First-principles data

Ta6FeP2 [#189], [1-100]–[11-20] shear strain: +3.38% | r2SCAN | electronic density of states near the Fermi level (within about 0.2 eV): 0.646 states/eV per atom | energy difference ΔE with respect to the unstrained lattice: 5.747 meV per atom | shear stress σ_s: 3.510 GPa
BiNiO3 [R3c] | vdW-DF-C09 | computed energy band gap: 0.00 eV [lab value: BiNiO3 (triclinic distorted perovskite, P-1): band gap 1.1 eV (powder, soft X-ray emission and absorption)]
AgZnGaS3 [#8], (001) biaxial strain, ε_∥ = +2%, ε_⊥ = 0 | PBEsol | energy difference ΔE with respect to the unstrained lattice: 6.956 meV per atom | average in-plane normal stress (+ tensile, − compressive): 2.959 GPa
ordered In0.4Ga0.6P [#44] | r2SCAN | formation energy from the elements: -0.44 eV per atom
Ni2InSn2 [#156] | HSE06 | electronic density of states near the Fermi level (within about 0.2 eV): 0.324 states/eV per atom
dicalcium manganate (Ca2MnO4) [#139] | TASK (remark: not the ground state) | magnetic moment: 0.43 μB/atom
ordered Ga0.75Al0.25N [#156] | r2SCAN | harmonic average of the effective mass of holes over crystal directions: 0.657 m_0
Ta4W5 [P-3m1] | HSE06 | electronic density of states near the Fermi level (within about 0.2 eV): 0.589 states/eV per atom
V10Ru [#12], (001)-plane biaxial strain: +2% | r2SCAN+D3(BJ)-ATM+SOC | electronic density of states near the Fermi level (within about 0.4 eV): 1.231 states/eV per atom
SiMnSe4 [#12], (100)-plane biaxial strain: +0.5% | optB86b-vdW | magnetic moment: 0.46 μB/atom
Au3In2 [P-3m1] | PBEsol | electronic density of states near the Fermi level (within about 0.2 eV): 0.266 states/eV per atom
Pb5Si8C [#160], same cell size and shape as Sn5Si8C | PBEsol | electronic density of states near the Fermi level (within about 0.4 eV): 0.356 states/eV per atom
WNb [R-3m] | PET-OMAD-S (machine-learned potential) | structural energy difference relative to the Cmme form: 444.9 meV per atom
cubic calcium metasilicate perovskite | r2SCAN | shear modulus (VRH average): 170.8 GPa | modulus of elasticity (Hill average): 415.4 GPa | C11: 391.1 GPa | C12: 169.8 GPa | C44: 228.6 GPa
CaMg2Ge2 [#139] | LDA | formation energy from the elements: -0.46 eV per atom
TaIr2Al3 [P4/mmm] | PBEsol | computed energy band gap: 0.00 eV